| Crystal | Symmetry | Functional | Average volume per atom [A^3/atom] | experiment |
|---|---|---|---|---|
| ZrAlTe | P4/nmm, tetragonal | GGA-PBEsol | 22 | - |
| VP | I41md | r2SCAN+rVV10 | 13 | VP (P63/mmc): volume = 13.62 Å³/atom (diffraction) |
| Au2In6Sn | P-3m1 | SevenNet-0 (machine-learned potential) | 27 | - |
| Pt2La2SiGe3 | Amm2, orthorhombic | PET-MAD-S 1.6 (machine-learned potential) | 21 | - |